Task: estimate the DFT (LDA) result for a neutral Th_{Co} center in tetragonal ThCoSi3 (thorium cobalt silicide) (space group I4mm) (25 atoms per supercell).
Answer: density of states within about 0.4 eV of the Fermi level 0.564 states/eV per atom

Task: estimate the DFT-PBEsol result for Ni (space group Fm-3m).
Answer: density of states within about 0.4 eV of the Fermi level 1.522 states/eV per atom, spin polarisation near the Fermi level -66.33 %, largest spin moment on one atom 0.636 μB, Drude plasma energy (mean over directions) 7.206 eV and resistivity times mean free path, ρλ (mean over directions) 3.906 10⁻¹⁶ Ω m²
Measurements on it find an ordered moment of 0.6 μB (fcc, for Ni, 0 K, neutron diffraction) and a plasma energy of 4.88 eV (Drude fit by eye to infrared optical constants). Measurements on Ni (Fm-3m) find a product of resistivity and mean free path of 18.3 10⁻¹⁶ Ω m² (film, 295 K, by Fuchs' model, Fuchs-Sondheimer fit of resistivity against thickness).

Q: What does DFT-PBEsol give for Ta substituting for Ti in HfZrTi2Si8 (space group Cm) (12.5% Ta)?
A: The density of states within about 0.4 eV of the Fermi level is 0.315 states/eV per atom.

Q: What does LAK give for cubic zirconium carbide?
A: The density of states within about 0.4 eV of the Fermi level is 0.126 states/eV per atom.